Calculated properties

compound  symmetry  system  theory  remark  result  observed
delafossite PdCoO2  R-3m  (11-20) surface, 7.0 Å film  LDA  -  DOS within ~0.2 eV of E<sub>F</sub> 0.627 states/eV per atom; near-E<sub>F</sub> spin polarization -39.23 %; highest spin magnetic moment among all atomic sites 1.460 μ_B  -
Pt2Cu  Cmcm  (010) surface, 11.5 Å film  HSE06  doubtful: it includes the strain energy of another functional's geometry  surface energy γ 2.21 J m-2  -
ScHfPd4Ga2  P-6m2  Zr substituting for Hf, 1 in 4  PBEsol  -  substitutional energy -0.06 eV  -
GaS  C2/m, No. 12  -  rev-vdW-DF2  -  volume per atom 21.8 Å3/atom  GaS (P63/mmc): volume = 21.57 Å³/atom (diffraction)
SrMg2Rh  R3m  (11-20) surface, 11.5 Å film  HISS  -  workfunction 3.08 eV  -
ScZn<sub>2</sub>  P-62m, No. 189  scandium-site tungsten, site fraction 1/9  HSE06  -  DOS within ~0.4 eV of E<sub>F</sub> 0.368 states/eV per atom  -
(010)-oriented MgSe<sub>4</sub>TeZn<sub>4</sub> surface  Imm2, No. 44  4.1 Å thick layer  r2SCAN  -  calculated energy gap 2.52 eV  -
BaLiSb  P6<sub>3</sub>/mmc, No. 194  neutral antimony vacancy defect, 24-atom supercell  GAM  -  calculated largest gap near E<sub>F</sub> 0.485 eV; calculated highest occupied to lowest unoccupied eigenvalue gap 0.000 eV  -
CGa<sub>4</sub>N<sub>3</sub>Ti<sub>8</sub>  P-3m1, No. 164  gallium-site aluminum (site 1 of 2), 8.33% Al-doped  MS-PBEl  -  DOS within ~0.4 eV of E<sub>F</sub> 0.405 states/eV per atom  -
Hf2Cr3Ir  P63/mmc  -  PBEsol  -  formation enthalpy -0.37 eV atom⁻¹  -
(110)-oriented Al<sub>5</sub>CoRh<sub>4</sub> surface  P4/mmm, No. 123  8.3 Å thick layer  HSE06  -  calculated energy gap 0.00 eV  -
(100)-oriented Al<sub>2</sub>BP<sub>3</sub> surface  Imm2, No. 44  9.0 Å thick layer  r2SCAN  -  surface energy γ 0.95 J m-2  -
Cs2TcBr6  Fm-3m  (110) surface, 3.7 Å film  PBEsol  -  workfunction 5.17 eV  -
Pt<sub>8</sub>Ti  -  thin film exposing the (100) face, ~8 Å thick, outermost Pt replaced by Ni  HSE06  -  magnetic moment 0.31 Bohr magnetons per atom  -
Au3Ag  Pmm2  neutral Au-on-Ag antisite, 32-atom cell  SCAN+rVV10  -  spectral reflectance at 589 nm 69.82 %; n(589 nm) 1.033; extinction coefficient k at 589 nm 3.091; n(193 nm) 1.440; extinction coefficient k at 193 nm 1.336  -
Mg<sub>14</sub>ScY  P4/mmm, No. 123  neutral oxygen in an interstitial position, 64-atom cell, μ<sub>i</sub> = μ<sub>i</sub>(pure element)  LDA  doubtful: it includes the strain energy of another functional's geometry  defect formation energy -4.67 eV  -
AsIn<sub>4</sub>P<sub>2</sub>Sb  P-4m2, No. 115  antimony-site tellurium, site fraction 1/4  optB86b-vdW  -  calculated highest occupied to lowest unoccupied eigenvalue gap 0.000 eV  -
N<sub>2</sub>ScZr  R-3m, No. 166  -  PET-OMAD-S (machine-learned potential)  -  formation enthalpy -2.08 eV atom⁻¹  -
(101)-oriented Al<sub>5</sub>Co<sub>2</sub>CuRu<sub>2</sub> surface  P4/mmm, No. 123  11.6 Å thick layer  HSE06  -  magnetic moment 0.20 Bohr magnetons per atom  -
Ge<sub>3</sub>Nb<sub>2</sub>Zr<sub>3</sub>  P6<sub>3</sub>/mcm, No. 193  germanium-site gallium, site fraction 1/12  HSE06  -  substitutional energy 0.44 eV  -
B<sub>2</sub>BaIrRh  I-4m2, No. 119  neutral hydrogen in an interstitial position, 25-atom cell, μ<sub>i</sub> = μ<sub>i</sub>(pure element)  SCAN  doubtful: it includes the strain energy of another functional's geometry  defect formation energy -0.66 eV  -
AuLuSi  P-6m2, No. 187  silicon-site germanium, site fraction 1/8  r2SCAN+SOC  doubtful: it includes the strain energy of another functional's geometry  substitutional energy 0.08 eV  -
MgPdPtZr  F-43m, No. 216  neutral palladium antisite on the zirconium site, 32-atom supercell  PBEsol  -  DOS within ~0.4 eV of E<sub>F</sub> 0.569 states/eV per atom  -
(100)-oriented BaO<sub>2</sub>Zn surface  Pna2<sub>1</sub>, No. 33  9.5 Å thick layer  HISS  -  ionization potential 3.94 eV  -
AlCu<sub>4</sub>Ti<sub>3</sub>  Pmm2, No. 25  aluminum-site germanium, site fraction 1/4  HSE06  -  DOS within ~0.4 eV of E<sub>F</sub> 0.416 states/eV per atom  -
AlGa<sub>7</sub>P<sub>2</sub>Sb<sub>6</sub>  Cm, No. 8  -  HSE06  -  calculated highest occupied to lowest unoccupied eigenvalue gap 0.029 eV  -
(001)-oriented BCdLiO<sub>3</sub> surface  P-1, No. 2  16.5 Å thick layer  r2SCAN+D4  -  CBM depth below vacuum 3.00 eV  -
La3AuGa3Ge2  P-62m  (10-10) surface, 18.9 Å film  vdW-DF2  -  workfunction 2.34 eV  -
Fe2Ir4GaAl  P4/mmm  -  PBEsol  -  DOS within ~0.4 eV of E<sub>F</sub> 0.774 states/eV per atom; near-E<sub>F</sub> spin polarization -64.33 %; highest spin magnetic moment among all atomic sites 3.147 μ_B  -
C<sub>7</sub>Hf<sub>2</sub>Ta<sub>5</sub>  R-3m, No. 166  -  SCAN+rVV10  -  DOS within ~0.4 eV of E<sub>F</sub> 0.271 states/eV per atom  -
Pd5SnSi  P4/mmm  neutral Sn vacancy, 28-atom cell, from the pure elements  r2SCAN+rVV10  -  defect formation energy 3.54 eV  -
Ti8N4O  P-4m2  Cl substituting for N (site 2 of 3), 1 in 8  LDA  doubtful: it includes the strain energy of another functional's geometry  substitutional energy 4.35 eV  -